Simulation summary

According to PBE+D3(BJ), Hf$_3$S$_4$Se$_2$ (No. 8) (-1% biaxial strain in the (010) plane) has a calculated electronic band gap of 0.59 eV.
At the MACE-MPA-0 (machine-learned potential) level, Cr$_2$Br$_5$ (No. 15) shows an E$_f$ of -0.75 eV atom⁻¹.
At the DFT-PBE level, MnCoPb (F-43m) shows a magnetic moment of 1.16 μB/atom.
At the PET-OMat-S+D3(BJ) (machine-learned potential) level, Ga$_2$In$_2$SSe$_3$ (No. 156) (-0.5% biaxial strain in the (0001) plane) shows an average volume per atom of 25.9 A^3/atom.
According to DFT-PBEsol, AlAgPtRu$_2$ (No. 107) (+4.5% uniaxial strain along [110]) has an electronic DOS in a window of about ±0.2 eV centered on the Fermi energy of 1.077 states/eV per atom and a σ$_{uniaxial}$ (tensile > 0) of 7.897 GPa.
According to PET-OMAD-S (machine-learned potential), Co$_2$PtSnO$_4$ (No. 12) (-0.8% biaxial strain in the (001) plane) has an average volume per atom of 10.7 A^3/atom.
According to r2SCAN+rVV10, Au$_8$O$_3$S (No. 111) (+1.6% biaxial strain in the (001) plane) has a calculated electronic band gap of 0.76 eV.
According to DFT-PBEsol, a sheet of InS (+2.4% uniaxial strain along a shortest lattice vector) has an energy relative to the unstrained structure of 3.105 meV per atom and a uniaxial stress as force per unit width (positive for tension) of 1.338 N/m.
According to DFT-PBEsol, Ti3Ni3Al2 (Pm) (+2% uniaxial strain along [001]) has an average volume per atom of 13.4 A^3/atom.
According to GW (G₀W₀@PBE), MgZnO2 (P4/mmm) (-1.6% uniaxial strain along [110]) has a calculated minimum direct energy gap of 4.071 eV. In experiments on MgZnO2 (alloy, P63mc), the band gap is 4.5 eV (film).
At the DFT-PBE level, Ti3Co2NiSi3 (Amm2) (+2.25% biaxial strain in the (001) plane, other dimensions held) shows an electronic DOS in a window of about ±0.2 eV centered on the Fermi energy of 0.801 states/eV per atom, an energy relative to the unstrained structure of 16.79 meV per atom and an average in-plane normal stress (+ tensile, − compressive) of 8.692 GPa.
At the MACE-MPA-0 (machine-learned potential) level, CuNiCo (No. 8) (-2% uniaxial strain along [010]) shows an energy relative to the unstrained structure of 3.044 meV per atom and a σ$_{uniaxial}$ (tensile > 0) of -4.548 GPa.
According to DFT-PBE, CuAu-ordered Ga2SbAs (P-4m2) (+1.6% biaxial strain in the (110) plane) has an energy relative to the unstrained structure of 3.478 meV per atom and an average in-plane normal stress (+ tensile, − compressive) of 1.337 GPa.
At the PBE+D3(BJ) level, W3MoS3Se5 (Cm) (+0.8% biaxial strain in the (100) plane) shows a first-shell S bond distance (max.) of 2.424 Å and an out-of-plane strain normal to (100) of -0.295 %.
At the DFT-HSE06 level, AlB$_5$N$_6$ (No. 38) (at 8 GPa) shows a calculated electronic band gap of 2.95 eV.
At the PET-OMat-S (machine-learned potential) level, TiWV$_2$ (No. 225) (on the lattice of V2WMo) shows a longitudinal wave velocity of the polycrystalline aggregate of 4.936 km/s, a transverse acoustic velocity v$_T$ in polycrystalline form of 1.887 km/s and an elastic Debye temperature θ$_D$ of 260.9 K.
At the DFT-r2SCAN level, CaGa2 (P6/mmm) (remark: doubtful: it relaxed to a cell whose proportions differ from the given one's by over 8%) shows an average volume per atom of 22.8 A^3/atom.
According to DFT-PBEsol, Ni$_{12}$Mo$_2$NbTa (No. 25) has an electronic DOS in a window of about ±0.4 eV centered on the Fermi energy of 0.688 states/eV per atom.
At the DFT-PBE level, Nb$_2$TaHf$_3$C$_6$ (No. 164) (+2.4% biaxial strain in the (11-20) plane, other dimensions held) shows an electronic DOS in a window of about ±0.4 eV centered on the Fermi energy of 0.308 states/eV per atom, an energy relative to the unstrained structure of 26.09 meV per atom and an average in-plane normal stress (+ tensile, − compressive) of 14.66 GPa.
According to GFN1-xTB (tight binding), AlB$_7$P$_8$ (No. 25) has an average volume per atom of 17.1 A^3/atom.
According to DFT-HSE06, a sheet of CoBrCl has a maximum site-projected spin moment of 2.643 μ_B.
At the DFT-r2SCAN level, VW$_4$N$_5$ (No. 87) shows an electronic DOS in a window of about ±0.2 eV centered on the Fermi energy of 0.438 states/eV per atom, a spin polarisation in the vicinity of the Fermi level of 54.85 % and a maximum site-projected spin moment of 2.053 μ_B.
At the MACE-MPA-0 (machine-learned potential) level, Mo$_2$NaO$_4$ (No. 227) (remark: not the ground state) shows an average volume per atom of 14.3 A^3/atom.
According to DFT-PBE, α-Ga2O3 (R-3c) (remark: doubtful: it includes the strain energy of another functional's geometry) has a ΔE (vs. C2/m phase) of 29.27 meV per atom.
According to PBE+D3(BJ), Sb$_4$Se$_3$Te$_3$ (No. 31) (-0.5% biaxial strain in the (010) plane) (remark: doubtful: the k-points may have missed a band edge, or a crossing of bands) has an effective mass of electrons of 0.17 mₑ.
According to PET-OMat-S (machine-learned potential), GaIn$_3$P$_4$ (No. 38) has a bulk modulus B$_0$ of 62 GPa.
According to DFT (LDA), PdFe$_4$ (No. 69) has an electronic DOS in a window of about ±0.2 eV centered on the Fermi energy of 0.973 states/eV per atom, a spin polarisation in the vicinity of the Fermi level of 4.50 % and a maximum site-projected spin moment of 2.568 μ_B.
According to PBE+D3(BJ), Sb$_4$SeTe$_5$ (No. 8) (at 8 GPa) has a first-shell Sb bond distance (max.) of 3.055 Å and a change in cell volume of -14.63 %.
At the PBE+D3 level, Ga$_2$SeS (No. 186) shows a hole effective mass (harmonic mean over directions) of 0.307 mₑ.
According to DFT-HSE06, SiSn (P3m1) (-1.5% biaxial strain in the (0001) plane, other dimensions held) has a calculated electronic band gap of 0.83 eV.
At the PET-OMAD-S (machine-learned potential) level, Sc$_2$LiNaS$_4$ (No. 123) shows a Voigt–Reuss–Hill shear modulus of 48.08 GPa, a polycrystalline Young's modulus (Hill) of 119.0 GPa, a c$_{11}$ of 147.6 GPa, a c$_{12}$ of 31.65 GPa, a c$_{13}$ of 27.03 GPa and a c$_{33}$ of 223.7 GPa.
At the SevenNet-0 (machine-learned potential) level, AlGaIn2O6 (Cm, no. 8) (+1% (001) biaxial strain) shows an average volume per atom of 12.5 A^3/atom.